Simulation summary

tetragonal Ba3O5Ti (I4/mcm, #140)
functional: HSE06
theoretical band gap: 4.17 eV

tetragonal AgGaMg2Te4 (I-42m, #121), Ca incorporated on the Ga sublattice (Ca_Ga)
functional: the study of a defect (r²SCAN+rVV10, against HSE06's band edges)
defect's formation energy in mid-gap, under the growth that favours it: 1.29 eV

monoclinic NaO8P2Sb (C2/m, #12), neutral Sb vacancy (V_Sb)
functional: r²SCAN+rVV10
change of the net moment by a vacancy: 1 μB

rhombohedral GeInSe3 (R-3, #148)
functional: r²SCAN+rVV10
bulk modulus: 32 GPa

orthorhombic CoVZr (Amm2, #38)
functional: r2SCAN
volume: 15.0 Å³/atom

Ba2CdAs2 (Cmc21)
functional: r2SCAN
shear modulus: 22 GPa
Young's modulus: 56 GPa

Zr5TaSi4 (P4/m), (100) surface
functional: r2SCAN
work function: 3.55 eV

tetragonal CuPd3 (I4/mmm, #139)
functional: r2SCAN
bulk modulus: 178 GPa

cubic La2O7Zr2 (Fd-3m, #227), face: (1 1 1)
functional: r2SCAN
remark: with most of the surface rearranged
mean surface energy of the equilibrium shape: 1.24 J/m²
share of the equilibrium shape on its main form of face: 100 %
flatness of the equilibrium shape: 1
elongation of the equilibrium shape: 1
sphericity of the equilibrium shape: 0.93
formation energy of a 5 nm particle: -3.657 eV per atom

orthorhombic BNi3 (1 2 0) surface (Pnma, #62), NM calculation
functional: r²SCAN+rVV10
work function: 4.87 eV

beta-NbPd3 (0 2 1) surface
functional: r2SCAN
surface energy: 2.15 J/m2

tetragonal Mg3Pt12Ta (1 1 4) surface (P4/mmm, #123)
functional: RPBE
adsorption energy of O by RPBE: -0.58 eV
adsorption energy of C by RPBE: 1.40 eV
adsorption energy of C less that of O by RPBE: 1.981 eV

orthorhombic CsTe3TmZn (0 1 1) surface (Cmcm, #63)
functional: r²SCAN+rVV10
surface energy: 0.41 J/m2

tetragonal As4BaCo4La (P4/mmm, #123)
functional: r2SCAN
remark: the magnetic order is undecided
net magnetic moment: 0.00 μB/atom

hexagonal HfMg2N6Ta3 (P63/mcm, #193)
functional: r2SCAN
formation energy: -1.53 eV/atom

monoclinic Li3O16V6 (1 0 -1) surface (Pm, #6)
functional: r2SCAN
surface energy: 0.47 J/m2

rhombohedral InPSeZn (R3m, #160), start: r²SCAN
functional: GW (G₀W₀@r²SCAN)
theoretical band gap: 1.88 eV

rhombohedral Ge64Ni (R-3m, #166)
functional: r2SCAN
bulk modulus: 71 GPa

tetragonal HgRb2SnTe4 (I-42m, #121)
functional: HSE06
volume: 37.8 Å³/atom
measured: volume = 35.31 Å³/atom (100 K, diffraction)

monoclinic PbTb2Te4 (P2/m, #10)
functional: r²SCAN+rVV10
bulk modulus: 38 GPa

monoclinic BaMn2O11Ru4 (C2/c, #15), neutral O vacancy (V_O)
functional: r2SCAN
change of the net moment by a vacancy: 0.00 μB

monoclinic Ag2Se4SiZn (2 3 0) surface (Pc, #7)
functional: r2SCAN
remark: perhaps lowered by a distortion
surface energy: 0.28 J/m2

Li6Mn2O7 (P-1)
functional: r²SCAN+U
formation energy: -2.13 eV/atom

monoclinic Ni2O15V8 (C2/c, #15)
functional: r²SCAN+U
formation energy: -2.29 eV/atom

rhombohedral Ca3EuO4 (01-15) surface (R-3m, #166)
functional: r²SCAN+rVV10
work function: 2.12 eV

monoclinic Ag2GeHgSe2Te2 (C2, #5)
functional: HSE06 with spin-orbit coupling where it matters, at 300 K
density-of-states mass of the holes in HSE06: 0.43 mₑ

orthorhombic As4Hf3Ni4 (Immm, #71)
functional: r2SCAN
density: 10.84 g/cm³
energy above competing phases: 73 meV/atom
cohesive energy: 5.19 eV/atom
states at Fermi level: 0.40 per eV per atom

orthorhombic GeRhSc (Pnma, #62)
functional: r2SCAN
shear modulus: 66 GPa
Young's modulus: 173 GPa

Sr2ZnMoO6 (I4/m), (100) surface
functional: r2SCAN
surface energy: 0.94 J/m2

trigonal Bi3SbTe2 (P-3m1, #164)
functional: HSE06
theoretical band gap: 0.00 eV

triclinic Cs8GaGe8Se32Sm7 (P1, #1)
functional: HSEsol
remark: 4f levels left out
theoretical band gap with spin-orbit coupling: 2.26 eV

Pb4Zr3TiO12 (Pm)
functional: HSE06
theoretical band gap with spin-orbit coupling: 3.66 eV